Simulation summary

Compound, Symmetry, Case, Functional, Result, measured
scandium zirconium nitride (Sc6Zr2N7), Fm-3m, -, DFT-r2SCAN, average volume per atom 12.4 Å³ per atom, -
CsCuO, I4/mmm, temperature: 300, Boltzmann equation in the hybrid HSE06, "orientation-averaged phonon thermal conductivity at 300 K calculated with the HSE06 hybrid functional 0.84 W/m-K; HSE06 Boltzmann-transport lattice thermal conductivity κl along the poorest-conducting direction at 300 K 0.83 W/m-K; highest-to-lowest directional ratio of lattice thermal conductivity κl at 300 K obtained by solving the BTE with HSE06 1.05; mean ratio of phonon linewidth to phonon frequency at 300 K from the Boltzmann equation with HSE06 force constants 4.75 %; fractional contribution of the wave-like channel to κph at T = 300 K (BTE, HSE06 force constants) 17.61 %", -
YCuZnAsP, P3m1, "temperature: 900, bands: hse06, carriers: electrons, doping: 19", r²SCAN's bands fitted to HSE06's (with spin-orbit coupling), Eg of the adopted band structure in HSE06 with spin-orbit interaction 0.37 eV, -
fluorite CeO2, -, NSP calculation, HSE06+D3, average volume per atom 12.8 Å³ per atom, "CeO2 (Fm-3m): volume = 13.18 Å³/atom (298 K, diffraction)"